Pt8GeSi3 (space group Pm) | PBEsol | theoretical density 16.18 g/cm³ | average nearest-neighbor distance 2.379 Å | cell parameter a 6.484 Å | lattice parameter b 3.630 Å | lattice parameter c 7.492 Å | angle β between the conventional lattice vectors a and c 90.45 deg
GeInSbSe$_{4}$ (space group I-4m2, #119) | LDA (remark: doubtful) | density of states within about 0.2 eV of the Fermi energy 0.173 states/eV per atom
Mn2Ni4CdGa (space group R-3m) | MACE-MPA-0 (machine-learned potential) | elastic stiffness constant C$_{44}$ 41.80 GPa | Hill-averaged Poisson ratio 0.367 | longitudinal acoustic velocity (polycrystalline average) 4.772 km s⁻¹ | polycrystalline transverse sound velocity 2.184 km s⁻¹ | Debye characteristic temperature from elastic data 310.9 K
C14 TaFe$_{2}$ | RPBE | magnetization M 0.75 μB/atom
SnSi$_{4}$C$_{5}$ (space group R3m, #160), P = 3 GPa | PBE (remark: without LO-TO splitting) | ω$_{max}$(Γ) 923 1/cm
Ga$_{2}$AlPAs$_{2}$ (space group I-4m2, #119), -2.4% equibiaxial strain in (100) | PBEsol | lattice parameter c 16.36 Å | theoretical density 4.543 g/cm³ | average nearest-neighbor distance 2.378 Å | smallest first-neighbour distance of arsenic 2.406 Å | longest As–neighbour distance in the first coordination sphere 2.428 Å | strain perpendicular to the (100) plane 1.549 %
Fe3Pt (space group R-3m) | LDA | E$_{form}$ 0.08 eV/atom
Ba$_{3}$ZrSn$_{2}$O$_{9}$ (space group P-3m1, #164) | r2SCAN | E$_{form}$ -2.86 eV/atom
Al$_{5}$P$_{4}$As (space group I-4, #82) | PET-OMat-S+D3(BJ) (machine-learned potential) (remark: without LO-TO splitting) | ω$_{max}$(Γ) 439 1/cm
Si$_{2}$GeO$_{6}$ (space group C222, #21), +2.4% strain along [100], no Poisson relaxation | PBEsol | average nearest-neighbor distance 1.640 Å | smallest first-neighbour distance of silicon 1.627 Å | longest Si–neighbour distance in the first coordination sphere 1.628 Å
TaNbP$_{2}$ (space group P3m1, #156) | PET-MAD-S 1.6 (machine-learned potential) (remark: without LO-TO splitting) | ω$_{max}$(Γ) 445 1/cm
rutile MgF2 (space group P42/mnm), +3% biaxial strain in the (001) plane | PET-MAD-S 1.6 (machine-learned potential) | average volume per atom 11.3 Å^3/atom [observed: unstrained MgF2 (P42/mnm): volume = 10.88 Å³/atom (diffraction)]